Computed values

orthorhombic HfZrZn4 (space group Immm, no. 71) | r²SCAN+SOC | volume: 16.7 Å³/atom
rhombohedral CaHgO2 (space group R-3m, no. 166) | DFT (LDA) | volume: 16.2 Å³/atom
monoclinic Fe5Pd (space group P2/m, no. 10) | DFT (PBEsol) | volume: 12.0 Å³/atom
Cr2O3 (space group Immm) | MACE-MPA-0 (machine-learned potential) (remark: not the ground state) | volume: 10.8 Å³/atom [experiment: Cr2O3 (R-3c): volume = 9.66 Å³/atom (diffraction)]